{"compound": "NiAuF6", "space_group": "R-3", "method": "r2SCAN+rVV10", "magnetic moment [μB/atom]": 0.12}
{"compound": "Y2Ge2O7", "space_group": "C2/c", "method": "r2SCAN meta-GGA", "mean distance between the yttrium site and the 5 closest atoms [Å]": 2.259}
{"compound": "open-framework Si (Si24)", "system": "+0.8% strain applied along the [001] axis", "method": "MS0", "effective mass of electrons [m_e]": 0.32, "lab value": "unstrained Si (phase not stated): electron mass 0.19 m_e (smallest effective mass)"}
{"compound": "YLaO3", "space_group": "R-3", "system": "ε_biax = +1.5% in the (11-20) plane, all other strains zero", "method": "HSE06 hybrid DFT", "effective mass of electrons [m_e]": 0.52}
{"compound": "SnGeSSe", "space_group": "Pmmn", "method": "MS0", "formation enthalpy [eV atom⁻¹]": -0.22}
{"compound": "SnZrSc6O2", "space_group": "Cm", "method": "GGA-PBEsol", "calculated band-gap energy [eV]": 0.00}
{"compound": "TaFeSr2O6", "space_group": "P4/mmm", "system": "ε_biax = +3% in the (001) plane, all other strains zero", "method": "rev-vdW-DF2+U", "largest local magnetic moment (spin contribution) [μ_B]": 4.290}
{"compound": "Mn8VW3", "space_group": "P3m1", "system": "under biaxial strain of +1.2% in the (0001) plane", "method": "GGA-PBEsol", "electronic density of states near the Fermi level (within about 0.4 eV) [states/eV per atom]": 1.365, "strain energy [meV per atom]": 5.471, "average in-plane stress (tensile positive) [GPa]": 6.088}
{"compound": "V3PdCu", "space_group": "I4mm", "system": "+3% biaxial strain in the (001) plane", "method": "DFT-LDA", "electronic density of states near the Fermi level (within about 0.2 eV) [states/eV per atom]": 0.911}
{"compound": "Pb2Ga4Ca3", "space_group": "C2/m", "method": "mBEEF", "electronic density of states near the Fermi level (within about 0.2 eV) [states/eV per atom]": 0.317}
{"compound": "CO2-I", "method": "r2SCAN+D4", "V/N [Å³/atom]": 13.4, "lab value": "volume 14.82 Å³/atom (150 K, diffraction)"}
{"compound": "ZnTlSbBr6", "space_group": "P312", "method": "DFT-LDA", "remark": "doubtful: it includes the strain energy of another functional's geometry", "formation enthalpy [eV atom⁻¹]": -0.96}
{"compound": "Sn3Pb3S2Te4", "space_group": "P4mm", "method": "r2SCAN meta-GGA", "formation enthalpy [eV atom⁻¹]": -0.39}
{"compound": "ordered HgS0.25Te0.75", "space_group": "P-43m", "system": "under biaxial strain of -0.75% in the (001) plane", "method": "r2SCAN meta-GGA", "mass density [g/cm3]": 7.667, "nearest-neighbor distance averaged over all atoms [Å]": 2.702, "shortest S nearest-neighbour distance [Å]": 2.624, "longest S–neighbour distance in the first coordination sphere [Å]": 2.624, "out-of-plane strain normal to (001) [%]": 1.083}
{"compound": "RePd5Pb", "space_group": "P4/mmm", "method": "GGA-PBEsol", "electronic density of states near the Fermi level (within about 0.2 eV) [states/eV per atom]": 0.949}
{"compound": "Cu4Zr6ScY", "space_group": "I4mm", "method": "r2SCAN meta-GGA", "V/N [Å³/atom]": 19.9}